rVV10 predicts that SnCdSe2 in P63mc, no. 186 has a mean atomic volume of 30.7 Å³/atom.
HSEsol predicts that W3Zn in Pm-3n, no. 223 has a mean atomic volume of 14.9 Å³/atom.
PET-MAD-S 1.6 (machine-learned potential) predicts that Ge3Si in P-6m2 has a mean atomic volume of 22.2 Å³/atom.
EAM (force field) predicts that TiCo2Ni in Cmmm has a mean atomic volume of 12.5 Å³/atom.
PET-MAD-S 1.6 (machine-learned potential) gives ordered Ga0.2Al0.8N in Imm2, no. 44 a mean atomic volume of 10.6 Å³/atom.
PET-OMAD-S (machine-learned potential) predicts that Ba2PCl in R-3m has a mean atomic volume of 34.2 Å³/atom. Experiment gives it a volume of 35.15 Å³/atom (diffraction).
DFT-r2SCAN predicts that ScBiS2 in C2/c, no. 15 (-1.6% [010] uniaxial strain) has a mean atomic volume of 24.6 Å³/atom.
PET-MAD-S 1.6 (machine-learned potential) gives ordered In0.5Al0.5Ag3 in P4/mmm, no. 123 a mean atomic volume of 17.6 Å³/atom.
SevenNet-0 (machine-learned potential) predicts that Li3SeO4F in P-43m has a mean atomic volume of 11.5 Å³/atom.
MACE-MPA-0 (machine-learned potential) gives Ag2Cu2InSn in I4mm, no. 107 a mean atomic volume of 18.8 Å³/atom.
DFT-r2SCAN predicts that Ta2PtPd in Cmmm, no. 65 (ε_biax = +0.5% in the (001) plane) has a mean atomic volume of 16.2 Å³/atom.
r²SCAN+D3(BJ)-ATM predicts that ZrIrCu in Cmcm, no. 63 has a mean atomic volume of 16.2 Å³/atom.